AlB₅P₆ [No. 8], under uniaxial strain of -0.8% in the [100] direction by PBE -> V/N 13.0 Å³ per atom
CuPt-ordered InAs₀.₅Sb₀.₅ by SCAN -> calculated Eg 0.00 eV [observed: InAs0.5Sb0.5 (alloy, zinc blende, F-43m): band gap 0.11 eV (film, 5 K, magneto-infrared transmission)]
CFK₃O₃ [No. 167], +1% isotropic strain within the (101̄0) plane by MACE-MPA-0 (machine-learned potential) -> strain energy Es 0.457 meV per atom, mean in-plane stress σ∥ (positive = tensile) 0.416 GPa
O₂Si [No. 122], at 8 gigapascals by PBE+D3(BJ) -> enthalpy relative to the Ibam phase -326.5 meV per atom
NbP [No. 187], -0.75% isotropic strain within the (101̄0) plane by PET-OMAD-S (machine-learned potential) (remark: without LO-TO splitting) -> highest optical phonon frequency at Γ 370 cm^-1 [observed: unstrained NbP (I41md): highest zone-centre phonon 391 cm⁻¹ (single crystal, Raman at room temperature)]
wurtzite CdTe by rVV10 -> conduction-band effective mass 0.04 m₀ [observed: CdTe (zincblende, F-43m): electron mass 0.1 m_e]
ordered Mg₀.₅Cd₀.₅Te [No. 115] by PBE -> calculated Eg 1.37 eV
O₈Rb₃Ta [No. 121], +2.4% strain along the [100] axis, no transverse cell relaxation by LDA -> strain energy Es 2.043 meV per atom, applied uniaxial stress (σ > 0 for tension) 2.183 GPa